Computed values

crystal & symmetry & system & theory & remark & result & expt. \\
\hline
VTaTiC$_{3}$ & I4mm & - & PET-OMat-S (machine-learned potential) & - & arithmetic mean of the Voigt and Reuss shear moduli 184.8 GPa; Hill-averaged Young's modulus 453.2 GPa; C$_{11}$ 517.6 GPa; C$_{12}$ 190.3 GPa; C$_{13}$ 123.6 GPa; C$_{33}$ 574.4 GPa & - \\
B1 ScN & - & -1% uniaxial strain parallel to [001] & PBE & - & D(E) averaged from about 0.2 eV below to about 0.2 eV above E$_{F}$ 0.021 states/eV per atom; strain energy per atom 1.423 meV/atom; uniaxial tensile stress (negative in compression) -3.731 GPa & - \\
HfPdSi & F-43m & - & PBEsol & - & effective mass of electrons 0.65 mₑ & - \\
rock-salt CaSe & Fm-3m & +0.75% uniaxial strain along [001] & optB88-vdW & doubtful & effective mass of electrons 0.39 mₑ & - \\
BeTe & F-43m & +1% uniaxial strain along [111], other dimensions held & TASK & - & directionally averaged hole effective mass (harmonic mean) 0.287 mₑ & - \\
BN & F$\bar{4}$3m & - & PW91 & - & V/N 5.9 Å^3/atom & volume = 5.91 Å³/atom (diffraction) \\
cubic SrF$_{2}$ & Fm$\bar{3}$m & -1.2% isotropic strain within the (001) plane & PBEsol & - & V/N 15.8 Å^3/atom & unstrained SrF2 (Fm-3m): volume = 15.54 Å³/atom (diffraction) \\
B$_{2}$AsSb & R3m & +1.5% strain along the [0001] axis, no transverse cell relaxation & MACE-MPA-0 (machine-learned potential) & - & strain energy per atom 2.558 meV/atom; uniaxial tensile stress (negative in compression) 3.337 GPa & - \\
Cs$_{2}$GeCl$_{6}$ & Fm$\bar{3}$m & - & HSE06 & - & computed smallest valence-to-conduction band gap at the same k-point 3.574 eV & - \\
α-AlLiO$_{2}$ & - & - & AM05 & - & computed smallest valence-to-conduction band gap at the same k-point 6.360 eV & - \\
Li2F & P-3m1 & on the lattice of Ag2F & r2SCAN & - & D(E) averaged from about 0.2 eV below to about 0.2 eV above E$_{F}$ 0.129 states/eV per atom; orientationally averaged unscreened plasma frequency 4.217 eV; ab-plane unscreened plasma frequency 5.111 eV; c-axis Drude plasma frequency 1.057 eV; ρ × λ (directional average) 24.38 10⁻¹⁶ Ω m²; in-plane ρλ product 16.60 10⁻¹⁶ Ω m² & - \\
B2 ZnY & - & - & LDA & - & ΔH$_{f}$ -0.36 eV per atom & formation enthalpy = -89.7 kJ/mol, or -0.465 eV per atom (give or take 0.023, extrapolated from higher temperatures, at 298 K, from the vapour pressure of zinc) \\
Sc$_{4}$SeN$_{3}$ & Pm$\bar{3}$m & - & LDA & - & D(E) averaged from about 0.4 eV below to about 0.4 eV above E$_{F}$ 0.157 states/eV per atom & - \\
Na$_{8}$S$_{3}$O & Pm$\bar{3}$m & - & HSE06@PBE & - & computed band gap 3.26 eV & - \\
rhombohedral LaRbS2 & #166 & - & MACE-MPA-0 (machine-learned potential) & - & V/N 31.3 Å^3/atom & volume = 30.54 Å³/atom (293 K, diffraction) \\
rhombohedral GeSe & - & - & GW (G0W0 from PBE) & doubtful: the step to a band edge, which was taken from another method's bands, may not hold here & computed smallest valence-to-conduction band gap at the same k-point 0.242 eV & GeSe (Pnma): smallest direct gap = 1.15 eV (single crystal, room-temperature absorption) \\
ordered YSe$_{0.5}$S$_{0.5}$ & P4/mmm & - & LDA & - & computed band gap 0.00 eV & - \\
WAlCO & P3m1 & - & LAK & - & ΔH$_{f}$ -0.76 eV per atom & - \\
rock-salt LaS & Fm$\bar{3}$m & - & r2SCAN & - & D(E) averaged from about 0.2 eV below to about 0.2 eV above E$_{F}$ 0.560 states/eV per atom; avg. Fermi velocity v$_{F}$ 7.146 10⁵ m/s; orientationally averaged unscreened plasma frequency 5.829 eV; ρ × λ (directional average) 11.25 10⁻¹⁶ Ω m² & - \\
GaCa & Cmcm & - & PET-OMAD-S (machine-learned potential) & - & V/N 25.0 Å^3/atom & - \\
Cu3Au-type Zn$_{3}$Ti & - & - & PET-OMAD-S (machine-learned potential) & - & bulk modulus 92 GPa & - \\
TiHf$_{2}$CN$_{2}$ & P$\bar{3}$m1 & - & LDA & - & V/N 10.8 Å^3/atom & - \\
Ga$_{2}$Li & Fm$\bar{3}$m & - & PBE & - & softest optical mode frequency at q = 0 (negative if unstable) 105.4 1/cm & - \\
zinc-blende GaP & F-43m & +0.8% biaxial strain in the (001) plane & revTPSS & - & directionally averaged hole effective mass (harmonic mean) 0.209 mₑ; strain energy per atom 0.922 meV/atom; ⟨σ$_{∥}$⟩ (tension positive) 1.056 GPa & unstrained GaP (zincblende, F-43m): hole mass = 0.5 m_e (300 K) \\